With CAM-B3LYP, we obtain for Ba₂OTe in P4/nmm ([001], [100] shear strain component = +4.5%) a theoretical smallest valence-to-conduction band gap at the same k-point of 5.383 eV. Measurements on unstrained Ba2OTe (P4/nmm) find an optical gap of 3.0 eV (approximate value).
Calculations on cubic BAs (-1% [001] uniaxial strain) with evGW0@r2SCAN yield a theoretical smallest valence-to-conduction band gap at the same k-point of 4.205 eV. As measured, unstrained BAs (zinc blende, F-43m) has a smallest direct gap of 4.12 eV (300 K, spectroscopic ellipsometry).
With HSEsol, we obtain for Rb2NaScCl6 in Fm-3m a theoretical smallest valence-to-conduction band gap at the same k-point of 5.501 eV and an optical transition energy (median) of 11.50 eV.
Calculations on half-Heusler LiCdSb with revPBE0 yield a theoretical smallest valence-to-conduction band gap at the same k-point of 1.634 eV.
Calculations on MgCN2 in R-3m (+1% uniaxial strain along [0001]) with HSE06 yield a theoretical smallest valence-to-conduction band gap at the same k-point of 5.973 eV.
With HISS, we obtain for AlSeH in P1 a theoretical smallest valence-to-conduction band gap at the same k-point of 3.918 eV.
Calculations on KNaSrSn in F4̄3m (lattice fixed to that of KNaCaSn) with HSE06 yield a theoretical smallest valence-to-conduction band gap at the same k-point of 1.549 eV.
With HSE06, we obtain for SrGeTa₂O₈ in C2/m (lattice fixed to that of SrGeV₂O₈) a theoretical smallest valence-to-conduction band gap at the same k-point of 5.980 eV.
Calculations on In₂Ga₂S₃Se in R3m (+1% isotropic strain within the (0001) plane) with r2SCAN0 yield a theoretical smallest valence-to-conduction band gap at the same k-point of 2.366 eV.
With HSE06+D3(BJ), we obtain for CuAlSe₂ in R3m (remark: doubtful) a theoretical smallest valence-to-conduction band gap at the same k-point of 0.275 eV. As measured, CuAlSe2 (chalcopyrite, I-42d) has a band gap of 2.7 eV (direct).
Calculations on antifluorite Mg₂C (+3% isotropic strain within the (001) plane) with vdW-DF3-opt1 yield a theoretical smallest valence-to-conduction band gap at the same k-point of 1.068 eV.
Calculations on ThNBr in P4/nmm (-1% isotropic strain within the (001) plane) with HSE06 (remark: doubtful: it relaxed to a cell whose proportions differ from the given one's by over 8%) yield a theoretical smallest valence-to-conduction band gap at the same k-point of 4.159 eV, a strain energy of 2.605 meV per atom and a mean in-plane normal stress in the tension-positive convention of -1.740 GPa.